{"compound": "ScY5Se3S3", "space_group": "Cm", "method": "DFT (r2SCAN)", "calculated band gap [eV]": 0.00}
{"compound": "IrCo2Al2Ga", "space_group": "I4/mmm", "method": "SevenNet-l3i5 (machine-learned potential)", "transverse speed of sound in a polycrystal [km/s]": 2.593, "elastic Debye temperature [K]": 373.9}
{"compound": "SnIrCoMn", "space_group": "Pmmm", "method": "MACE-MPA-0 (machine-learned potential)", "shear modulus (Hill average) [GPa]": 62.89, "Young's modulus (Hill average) [GPa]": 169.9, "Poisson's ratio (Hill average)": 0.351, "longitudinal speed of sound in a polycrystal [km/s]": 4.771, "transverse speed of sound in a polycrystal [km/s]": 2.288, "elastic Debye temperature [K]": 312.8}
{"compound": "Zn3PdN", "space_group": "Pm-3m", "method": "SevenNet-l3i5 (machine-learned potential)", "bulk modulus [GPa]": 152}
{"compound": "Ti6Nb2PdPt3", "space_group": "I4mm", "method": "GAM", "density of states within about 0.4 eV of the Fermi level [states/eV per atom]": 1.312}
{"compound": "In2NAs", "space_group": "R3m", "method": "PET-OMat-S (machine-learned potential)", "lowest optical phonon at the zone centre (negative if imaginary) [cm⁻¹]": 53.12}
{"compound": "cadmium oxide", "space_group": "R3m", "system": "uniaxial strain ∥ [0001]: -2%", "experimental value": "unstrained CdO (rocksalt, Fm-3m): highest zone-centre phonon = 262 cm⁻¹ (infrared measurements)", "method": "DFT-PBEsol", "remark": "without LO-TO splitting", "top optical phonon [cm-1]": 440}
{"compound": "InGa3P3Bi", "space_group": "R3m", "method": "PET-OMAD-S (machine-learned potential)", "bulk modulus [GPa]": 61}